DFT results

r²SCAN run on scheelite-type yttrium orthovanadate in I41/a, No. 88 finished: V/N = 11.8 A^3/atom [measured: YVO4 (I41/amd): volume = 13.28 Å³/atom (diffraction)]
GGA-PBEsol run on Cs4BeSb2 in R-3m, No. 166 finished: V/N = 48.1 A^3/atom
PET-MAD-S 1.6 (machine-learned potential) run on KAs4O6I in P6/mmm, No. 191 finished: V/N = 18.7 A^3/atom [measured: volume = 18.45 Å³/atom (diffraction)]
r²SCANh run on BeHg4Te5 in I-4, No. 82 finished: V/N = 32.0 A^3/atom
GGA-PBEsol run on LiAlI4 (lithium tetraiodoaluminate) in I-4, No. 82 finished: V/N = 39.1 A^3/atom
LDA run on InGaCdO4 in Imma finished: V/N = 12.4 A^3/atom
SevenNet-0 (machine-learned potential) run on Cu3Co in Pmmm, No. 47 finished: V/N = 11.7 A^3/atom
GAM run on BaAu2PbTe4 in I222, No. 23 (remark: doubtful: it relaxed to a cell whose proportions differ from the given one's by over 8%) finished: V/N = 40.8 A^3/atom
OFR2 run on SrAuZn2Ga in Imm2, No. 44 finished: V/N = 20.2 A^3/atom
BEEF-vdW run on SrAl2Te4 in I422, No. 97 finished: V/N = 35.0 A^3/atom
r²SCAN+rVV10 run on Ru4NiAu in P4/mmm, No. 123 finished: V/N = 13.7 A^3/atom
AM05 run on GaAs (gallium(III) arsenide) in P42/mnm, No. 136, under biaxial strain of +3.6% in the (001) plane finished: V/N = 25.4 A^3/atom [measured: unstrained GaAs (F-43m): volume = 22.59 Å³/atom (diffraction)]